First-principles data

When MgTiRuIr (F-43m) (+1% biaxial strain in the (111) plane) is calculated with HSE06, the density of electronic states g(E) within roughly 0.2 eV on either side of the Fermi level is 0.489 states/eV per atom, the average Fermi velocity is 6.082 10⁵ m/s, the energy relative to the unstrained structure is 3.095 meV per atom and the direction-averaged in-plane stress σip (positive for tension) is 3.352 GPa.

We ran AM05 on Sc3NiCu2 (Cmmm) and found that its density of electronic states g(E) within roughly 0.2 eV on either side of the Fermi level is 0.706 states/eV per atom.

When Pt1 V1 (Pm-3m) is calculated with RPA@PBEsol (remark: doubtful: it includes the strain energy of another functional's geometry), the energy relative to the Pmma phase is 341.4 meV per atom.

When Mo2 Si3 Ta1 (Amm2) is calculated with MS1, the formation energy per atom is -0.06 eV per atom.

When In1 Ni2 Sn1 (Cmcm) is calculated with HSE06, the density of electronic states g(E) within roughly 0.2 eV on either side of the Fermi level is 0.211 states/eV per atom.

When Ag1 Ga1 In1 (Ima2) is calculated with PBEsol, the crystal density is 8.212 g cm⁻³, the mean distance to the closest neighbouring atom is 2.778 Å, the unit-cell parameter a is 5.469 Å, the b lattice parameter is 6.649 Å, the lattice parameter c is 6.504 Å and the average Ga-site bond length (15 nearest neighbors) is 3.226 Å.

When Pb3Se4 (C2/m) (on the lattice of Sn3Se4) is calculated with PBEsol (remark: without LO-TO splitting), the highest optical phonon frequency at Γ is 161 cm⁻¹.

When Ba1 Si1 (Cmcm) is calculated with HISS, the density of electronic states g(E) within roughly 0.2 eV on either side of the Fermi level is 0.154 states/eV per atom.

When Mo1 Si6 Zr1 (P4/mmm) (keeping the ZrMoAl6 lattice) is calculated with HISS, the calculated Eg is 0.00 eV.

When Ga1 Mg3 N1 (Pm-3m) is calculated with LAK, the formation energy per atom is -0.40 eV per atom.

When Nb1 Ru4 Y3 (P4/mmm) is calculated with LAK, the average volume per atom is 19.6 Å³ per atom.

We ran optB86b-vdW on rhombohedral BaTiO3 and found that its calculated Eg is 2.26 eV. As measured, BaTiO3 (P4mm) has a band gap of 3.1 eV (powder, diffuse reflectance).

We ran r2SCAN on ordered AlSi0.75Ge0.25P (Cm) and found that its total (electronic + ionic) dielectric constant is 10.7.

We ran PBEsol on wurtzite BeTe ((0001) plane strained biaxially by +2.4%, remaining dimensions unchanged) and found that its energy relative to the unstrained structure is 10.95 meV per atom and its direction-averaged in-plane stress σip (positive for tension) is 3.357 GPa.

When ordered Sr2AsCl0.5Br0.5 (P2/m) ((100) in-plane biaxial strain of +1%) is calculated with PBEsol (remark: doubtful), the total (electronic + ionic) dielectric constant is 15.1.

When Ca2CuSi (Amm2) is calculated with PBEsol, the B0 is 47 GPa.